## sodium tetrafluoroborate (space group Cc)
GGA-PBE results
net spin moment: 0.00 μB/atom

## Ra₂ZnAs₂ (space group Ibam)
HSE06 hybrid DFT results
computed E_gap: 1.24 eV

## L12 MnNi₃, transition: Curie
r2SCAN linear response, Monte Carlo results
linear-response Curie temperature T_C: 1525 K
experiment: Curie temperature 743 K (ordered alloy)

## LiBe(SO4)F (space group Cc)
HSE06 hybrid DFT results
computed E_gap: 8.77 eV

## cobalt(II) telluride (space group P6₃/mmc)
r2SCAN+rVV10 results
net spin moment: 0.00 μB/atom

## Hf₂Ta₂Si₂O₁₃ (space group C2)
GGA-PBE results
mass density: 5.89 g cm⁻³
formation energy ΔE_cp relative to the most competing phases: 86 meV per atom
E_coh: 7.09 eV per atom

## Li₇BaCa (space group R3̄m)
r2SCAN meta-GGA results
volume per atom: 29.2 Å³/atom

## Rb₃Au₃Sb₂ (space group R3̄m)
r2SCAN meta-GGA results
volume per atom: 33.6 Å³/atom
experiment: volume 32.49 Å³/atom (diffraction)